{"formula": "Ge3PbC6", "sg": "R3m, rhombohedral", "xc": "revTPSS", "near-Fermi-level density of states (DOS, window half-width ≈ 0.2 eV) [states/eV per atom]": 0.113}
{"formula": "MnZrO3", "sg": "R3c", "case": "+1.5% biaxial strain in the (0001) plane, other dimensions held", "xc": "hybrid DFT (HSE06)", "calculated VBM–CBM gap [eV]": 4.56}
{"formula": "cesium platinum iodide (Cs2PtI6)", "sg": "Fm-3m, cubic", "case": "-0.75% biaxial strain in the (111) plane", "xc": "HSE06@PBE", "calculated VBM–CBM gap [eV]": 1.24, "measured": "unstrained Cs2PtI6 (Fm-3m): optical gap = 1.3 eV (powder, UV-vis-NIR with integrating sphere)"}
{"formula": "NiCuAl", "sg": "Imma, orthorhombic", "case": "at 6 GPa", "xc": "rVV10", "near-Fermi-level density of states (DOS, window half-width ≈ 0.2 eV) [states/eV per atom]": 0.506}
{"formula": "TaFe", "sg": "Pm-3m, cubic", "case": "spins up-up-down-down", "xc": "DFT (r2SCAN)", "remark": "doubtful", "energy relative to the FM-initialized state [meV per Fe atom]": 78.20}
{"formula": "LaCrCl2F4", "sg": "I4/mmm, tetragonal", "case": "+2% biaxial strain in the (001) plane", "xc": "PBEsol+SOC", "magnetic moment per atom [Bohr magnetons per atom]": 0.37}
{"formula": "HfCrAl6", "sg": "P4/mmm, tetragonal", "xc": "RPA@PBEsol", "remark": "doubtful: it includes the strain energy of another functional's geometry", "E_form [eV per atom]": -0.25}
{"formula": "Y2Pt", "sg": "Pnma, orthorhombic", "case": "+2% biaxial strain in the (100) plane, other dimensions held", "xc": "DFT (PBEsol)", "near-Fermi-level density of states (DOS, window half-width ≈ 0.4 eV) [states/eV per atom]": 0.942, "E_strain [meV/atom]": 9.403, "mean biaxial stress (tension positive) [GPa]": 3.273}
{"formula": "C18H4Cl4P4S4", "sg": "P-1, triclinic", "xc": "MACE-MPA-0+D3(BJ) (machine-learned potential)", "E_form [eV per atom]": 0.07}
{"formula": "ordered Hg0.25Zn0.75S0.75Te0.25", "sg": "R3m, rhombohedral", "case": "+1.6% biaxial strain in the (0001) plane", "xc": "Stillinger-Weber (force field)", "E_strain [meV/atom]": 4.345, "mean biaxial stress (tension positive) [GPa]": 1.965}
{"formula": "strontium titanate (SrTiO3)", "sg": "Imma, orthorhombic", "xc": "mBJ", "E_onset (α = 10 μm⁻¹) [eV]": 3.609, "optical reflectance for 589 nm light [%]": 16.18, "index of refraction n for 589 nm light": 2.346, "k at 589 nm": 0.000, "index of refraction n for 193 nm light": 1.665, "k at 193 nm": 0.881, "measured": "SrTiO3 (Pm-3m): refractive index = 2.2907 (at 1400 nm)"}
{"formula": "Sc2CrNi9", "sg": "P4/mmm, tetragonal", "xc": "DFT (r2SCAN)", "near-Fermi-level density of states (DOS, window half-width ≈ 0.4 eV) [states/eV per atom]": 0.816, "electron spin polarization in an energy window around EF [%]": 50.50, "maximum spin magnetic moment on a single atom [μ_B]": 2.169}
{"formula": "MoZr2Se3Te3", "sg": "P3m1", "xc": "rev-vdW-DF2", "near-Fermi-level density of states (DOS, window half-width ≈ 0.2 eV) [states/eV per atom]": 0.465}
{"formula": "MgTiHgGa", "sg": "Pmmm, orthorhombic", "xc": "DFT (r2SCAN)", "E_form [eV per atom]": -0.23}
{"formula": "ZnGa2SnN4", "sg": "Pm", "xc": "SOGGA11", "hole effective mass (harmonic mean over directions) [m_e]": 0.294, "GH [GPa]": 75.82, "Hill Young's modulus EH [GPa]": 197.6, "νH": 0.303, "isotropic aggregate VP [km/s]": 6.497}
{"formula": "Be3Mg3SeTe5", "sg": "P3m1, trigonal", "xc": "hybrid DFT (HSE06)", "calculated Eg^dir [eV]": 2.897, "hole effective mass (harmonic mean over directions) [m_e]": 0.521}
{"formula": "VPd3", "sg": "Pm-3m, cubic", "case": "+3% uniaxial strain along [001]", "xc": "DFT (PBEsol)", "atomic volume [A^3/atom]": 14.3, "measured": "unstrained VPd3 (I4/mmm): volume = 14.34 Å³/atom (diffraction)"}
{"formula": "ordered Cd0.25Hg0.25Zn0.5S", "sg": "I-42m, tetragonal", "case": "-2% uniaxial strain along [001]", "xc": "hybrid DFT (HSE06)", "mean lateral strain ε_lat [%]": 0.842}
{"formula": "IrCu4Al5", "sg": "P4/mmm, tetragonal", "xc": "DFT (PBEsol)", "B0 [GPa]": 140}
{"formula": "ordered PbS0.5Se0.5", "sg": "R3m, rhombohedral", "xc": "optPBE-vdW", "calculated Eg^dir [eV]": 1.312, "measured": "PbS0.5Se0.5 (alloy, Fm-3m): band gap = 0.33 eV (300 K)"}
{"formula": "Mn2FePtNi8", "sg": "Cm, monoclinic", "case": "+0.8% biaxial strain in the (100) plane", "xc": "DFT (r2SCAN)", "near-Fermi-level density of states (DOS, window half-width ≈ 0.4 eV) [states/eV per atom]": 0.519, "electron spin polarization in an energy window around EF [%]": -36.41, "maximum spin magnetic moment on a single atom [μ_B]": 3.713, "E_strain [meV/atom]": 1.651, "mean biaxial stress (tension positive) [GPa]": 2.893}
{"formula": "FeCo3Pt", "sg": "P21/m", "case": "-0.75% biaxial strain in the (001) plane", "xc": "hybrid DFT (HSE06)", "calculated VBM–CBM gap [eV]": 0.00}
{"formula": "CdI2-type nickel dioxide", "xc": "MGGAC", "average electron effective mass [m_e]": 0.92}
{"formula": "PtAg", "sg": "R-3m, rhombohedral", "xc": "DFT (r2SCAN)", "atomic volume [A^3/atom]": 16.1}
{"formula": "chrome carbide (Cr3C2)", "sg": "Cmcm, orthorhombic", "case": "+2% biaxial strain in the (001) plane", "xc": "HSE12", "near-Fermi-level density of states (DOS, window half-width ≈ 0.2 eV) [states/eV per atom]": 0.382}
{"formula": "Cu2CdSiO2Te2", "sg": "C2, monoclinic", "xc": "DFT (r2SCAN)", "density [g/cm³]": 5.923, "average nearest-neighbor distance ⟨dNN⟩ [Å]": 2.010, "lattice parameter along the a axis [Å]": 12.49, "b [Å]": 5.972, "c [Å]": 4.461, "conventional-cell β [deg]": 110.8}
{"formula": "YIn3AlN5", "sg": "R3m, rhombohedral", "xc": "DFT (PBEsol)", "wavenumber of the lowest-lying optical phonon at the Brillouin zone centre (negative if imaginary) [cm⁻¹]": 37.47}
{"formula": "Sr2IrCu", "sg": "R3m, rhombohedral", "xc": "DFT (r2SCAN)", "E_form [eV per atom]": -0.21}
{"formula": "Ti2Rh2CoCuAl2", "sg": "P-4m2, tetragonal", "xc": "DFT (LDA)", "element-resolved orbital moment for the most magnetic element [μ_B]": 0.030, "νH": 0.361, "isotropic aggregate VP [km/s]": 6.114, "S-wave velocity of the polycrystalline material [km/s]": 2.854, "elastic Debye temperature θD [K]": 407.3}
{"formula": "BrI", "sg": "P6_3/mmc, hexagonal", "xc": "rev-vdW-DF2", "density [g/cm³]": 3.602, "average nearest-neighbor distance ⟨dNN⟩ [Å]": 3.005, "lattice parameter along the a axis [Å]": 5.205, "shortest interatomic distance involving I [Å]": 3.005, "measured": "BrI (orthorhombic, Cmc21): density = 4.416 g/cm³ (279 K)"}
{"formula": "ordered Cd0.4Zn0.6Se0.6Te0.4", "sg": "R3m, rhombohedral", "case": "at 0.5 GPa", "xc": "GW (G0W0 from r²SCAN)", "calculated VBM–CBM gap [eV]": 1.01}
{"formula": "NaAu3GeTe4", "sg": "P-43m, cubic", "xc": "DFT (r2SCAN)", "remark": "doubtful", "near-Fermi-level density of states (DOS, window half-width ≈ 0.2 eV) [states/eV per atom]": 0.959}